Within RS-DDH, Rb4HfSe4 [I-42m] (+1.5% biaxial strain in the (001) plane) is found to have a calculated minimum vertical band gap of 4.348 eV.
K₃SF [Pm3̄m] was studied in DSH, where its calculated minimum vertical band gap equals 4.681 eV and its median energy of optical transitions equals 8.406 eV.
Within r²SCAN0, Ir₂VYSb₂ [Pmn2₁] is found to have a calculated minimum vertical band gap of 2.471 eV.
Within HSE06, BeZn3S4 [P-43m] is found to have a calculated minimum vertical band gap of 3.964 eV and a hole effective mass (harmonic mean over directions) of 0.468 m0.
SrNiSeO6 [P312] was studied in evGW0@r²SCAN, where its calculated minimum vertical band gap equals 3.368 eV.
Zn₄SSe₂Te [P4̄m2] was studied in TASK, where its calculated minimum vertical band gap equals 2.639 eV.
Within HSE06, ZnCd₂S₂Te [P3m1] (-0.75% strain applied along the [11̄00] axis) is found to have a calculated minimum vertical band gap of 0.491 eV.
Within DD-RSH-CAM, C17H22B10 [P-1] is found to have a calculated minimum vertical band gap of 3.883 eV.
Within M06, CuCoS2 [P63/mmc] is found to have a calculated minimum vertical band gap of 2.980 eV.
Within r²SCAN0, CaB₂F₈ [P3̄m1] (biaxially strained by +0.8% in the (0001) plane) is found to have a calculated minimum vertical band gap of 11.47 eV.
Within DSH, Ca2PdH4 [I4/mmm] is found to have a calculated minimum vertical band gap of 1.384 eV.
Within HSE06+D3, tetragonal CHN [I4mm] (at 4 GPa) is found to have a calculated minimum vertical band gap of 7.671 eV.
ScIn₃O₆ [R3̄] was studied in TASK, where its calculated minimum vertical band gap equals 3.697 eV.
Within r2SCAN, HgNa₄P₂ [R3̄m] (+0.75% strain applied along the [0001] axis) is found to have a calculated minimum vertical band gap of 1.430 eV.
Ga8Se5S3 [P3m1] (at 1 GPa) was studied in GW (G₀W₀@r²SCAN), where its calculated minimum vertical band gap equals 2.337 eV.
Within SOGGA11-X, HfCa₆S₈ [Fm3̄m] (-1.5% strain applied along the [111] axis) is found to have a calculated minimum vertical band gap of 5.037 eV.
tricesium hexafluoroscandate [Fm3̄m] was studied in LDA, where its calculated minimum vertical band gap equals 6.460 eV.
Cu₃TeS₃F [R3m] was studied in PBEsol+D3, where its calculated minimum vertical band gap equals 0.818 eV.
Within r2SCAN, C₃H₉ClSi [P2₁/m] ([001], [010] shear strain component = +1.8%) is found to have a calculated minimum vertical band gap of 6.413 eV.
When unstrained Ga2O3 (β, monoclinic, C2/m) is measured, the smallest direct gap is 4.76 eV. Within r²SCAN+D3(BJ), gallium sesquioxide [Pnma] (+0.75% strain applied along the [100] axis) is found to have a calculated minimum vertical band gap of 2.261 eV.
Within HSE06, HfLi₂K₂S₄ [C2/m] ([010], [001] shear strain component = +1.12%) is found to have a calculated minimum vertical band gap of 2.456 eV, an energy relative to the unstrained structure of 0.120 meV atom⁻¹ and a shear component of the stress tensor of 0.160 GPa.
Au₂KP [I4̄2d] (biaxially strained by +1.5% in the (001) plane) was studied in vdW-DF-C09, where its calculated minimum vertical band gap equals 1.115 eV.
Within r2SCAN, AuAgGeO₂ [C2/c] is found to have a calculated minimum vertical band gap of 1.311 eV.
Within B1WC, Na₂SiSe₃ [Cmc2₁] is found to have a calculated minimum vertical band gap of 3.426 eV.
Ba4SSe3 [Cmmm] was studied in HSE06, where its calculated minimum vertical band gap equals 2.896 eV and its hole effective mass (harmonic mean over directions) equals 0.514 m0.
In the lab, MoSe2 (P63/mmc) shows a hole mass of 0.6 m_e (monolayer, 80 K, micro-ARPES). In the lab, MoSe2 (P63/mmc) at ambient pressure shows a smallest direct gap of 1.42 eV (bulk). Within HSE06+D3, molybdenum(IV) selenide [P6̄m2] (pressurized to 2 GPa) is found to have a calculated minimum vertical band gap of 2.032 eV and a hole effective mass (harmonic mean over directions) of 0.914 m0.
Within HSEsol, a nanosheet of ScGeBiTe₄ (+1% in-plane biaxial strain) is found to have a calculated minimum vertical band gap of 1.205 eV and a hole effective mass (harmonic mean over directions) of 0.463 m0.
Within GW (G₀W₀@r²SCAN), In₂AlSe₃ [P1] (+2.4% strain applied along the [010] axis) is found to have a calculated minimum vertical band gap of 1.920 eV.
Within DSH, C₆H₂Cl₂O₄ [P2₁/c] is found to have a calculated minimum vertical band gap of 3.334 eV.
Within sX-LDA, BaSrHgPb [F-43m] (remark: doubtful: the gap is so narrow that the bands may be crossed or inverted) is found to have a calculated minimum vertical band gap of 0.500 eV.
Al5PSb4 [R3m] (+1% biaxial strain in the (0001) plane) was studied in PBEsol, where its calculated minimum vertical band gap equals 0.229 eV.
PbIn₄Ge₃Te₄ [Pm] was studied in HSE06+D3(BJ), where its calculated minimum vertical band gap equals 0.168 eV.